| formula | space group | case | lab value | functional | remark | result |
|---|---|---|---|---|---|---|
| InSSb | C2/m, No. 12 | - | - | HSE06+D3 | - | calculated energy band gap 1.5 eV |
| Al2SSi | I-42d, No. 122 | - | - | r²SCAN | - | a 5.545 Å; unit cell dimension c 11.27 Å |
| In2Si2O7 | C2/m | - | - | HSE | - | calculated largest energy gap near the Fermi level 4.740 eV; calculated E_gap (HOMO-LUMO) 4.740 eV |
| B2GaV5 | I4/mcm, No. 140 | neutral vanadium vacancy defect (14-fold site), 32-atom cell, μ_i = μ_i(pure element) | - | r2SCAN+SOC | doubtful: it includes the strain energy of another functional's geometry | E_f 3.2 eV |
| CsN4Nb2Rb | F-43m, No. 216 | - | - | HSE | - | K_0 107 GPa |
| Y2Au2SiGe | Cm | - | - | GGA-PBEsol | - | volume per atom 20 Å³ per atom |
| AuCsSe2Te | C2/c, No. 15 | - | - | r2SCAN+D4 | doubtful: it includes the strain energy of another functional's geometry | formation energy from the elements -0.5 eV atom⁻¹ |
| V3Cu2 | Fmmm | - | - | SOGGA | - | average DOS within approximately ±0.4 eV of the Fermi level 0.780 states/eV per atom |
| AlN2Y | Pna21, No. 33 | - | - | HISS+SOC | - | calculated direct gap E_g,dir 4.192 eV; orientationally averaged effective hole mass (harmonic average) 1.116 m₀ |
| AuBiTe (001) | P213, No. 198 | 3.4 Å thick film | - | HSE | - | E_vac − E_CBM 4.3 eV |
| β-NaFeO2-type MgN2Sn | - | vanadium replacing Sn, site fraction 1/8 | undoped MgN2Sn (alloy, Fm-3m): band gap = 2.3 eV | SOGGA11 | - | calculated largest energy gap near the Fermi level 1.699 eV; calculated E_gap (HOMO-LUMO) 0.000 eV |
| Pb2Se5Sn4Te | P3m1, No. 156 | Au replacing Sn (site 2 of 4), site fraction 1/12 | - | r2SCAN+rVV10 | - | substitution energy E_sub 1.3 eV |
| GaInSe3 | Cc, No. 9 | - | - | PET-OMat-S (machine-learned potential) | - | volume per atom 29 Å³ per atom |
| Bi2Al4O9 | Pbam | Cd substituting for Al (6-fold site), 1 in 8 | - | r²SCAN | - | a 7.805 Å; unit cell dimension b 8.303 Å; unit cell dimension c 5.813 Å; average distance from the dopant site to its 6 nearest neighbors 2.179 Å; atomic volume change ΔΩ/Ω_0 5.155 % |
| BCuHg2S4 (100) | I-4, No. 82 | 13.6 Å thick film | - | HSE12+SOC | - | valence band maximum below the vacuum level 6.4 eV |
| AgPt7 | Fm-3m, No. 225 | neutral Pt vacancy defect (next to 2 Ag and 10 Pt), 32 atoms per supercell | - | GGA-PBEsol | - | average DOS within approximately ±0.4 eV of the Fermi level 1.201 states/eV per atom |
| Mg3N2 (11-20) | R-3c, No. 167 | 8.1 Å thick film | - | r2SCAN+D3(BJ) | - | valence band maximum below the vacuum level 2.9 eV |
| IrPS3Se | C2/m, No. 12 | nanosheet, 1L | - | MACE-MPA-0+D3(BJ) (machine-learned potential) | - | formation energy from the elements -0.2 eV atom⁻¹ |
| ordered Ga0.5Al0.5P (11-20) | R-3m, No. 166 | 9.6 Å thick film | - | SG4 | - | valence band maximum below the vacuum level 5.1 eV |
| KYRuH6 | F-43m | neutral Y vacancy, 72-atom cell, from the pure elements | - | GGA-PBEsol | - | E_f 6.5 eV |
| AlCoCu | P21/m, No. 11 | neutral Co vacancy defect, 24 atoms per supercell | - | PBEsol+DMFT | - | largest persistent d-electron local moment in the paramagnet 0.883 μ_B; max. d-shell μ_inst 1.569 μ_B |
| RaGa2SiSe6 | P1 | neutral Se vacancy (site 5 of 6), 30-atom cell | - | GGA-PBEsol | - | calculated largest energy gap near the Fermi level 1.922 eV; calculated E_gap (HOMO-LUMO) 1.922 eV |
| Sr2AlO3H | I4mm | Cd substituting for Al, 1 in 9 | - | r2SCAN+SOC | doubtful: it includes the strain energy of another functional's geometry | substitution energy E_sub 7.2 eV |
| Co3Cu4Ni | Amm2, No. 38 | neutral Co vacancy defect (next to 4 Co, 6 Cu and 2 Ni), 32 atoms per supercell | - | r²SCAN | - | average DOS within approximately ±0.4 eV of the Fermi level 0.692 states/eV per atom; electron spin polarization in an energy window around E_F -59.95 %; net spin magnetisation per cell 23.2 μ_B; maximum site-projected spin moment 2.006 μ_B |